Computed values

Formula & Symmetry & Case & experimental value & Functional & Result \\
\hline
MnFePdNi & Cm & neutral Ni-on-Pd antisite, 32-atom cell & - & DFT (PBEsol) & density of states within about 0.4 eV of the Fermi level 1.402 states/eV per atom; spin polarisation near the Fermi level -3.82 %; largest spin moment on one atom 2.242 μB \\
wurtzite zinc telluride & P6$_3$mc & - & ZnTe (P63mc): band gap = 2.3 eV (nanostructure, micro-photoluminescence of single nanowires at room temperature) & DFT (PBEsol) & theoretical band gap 1.3 eV \\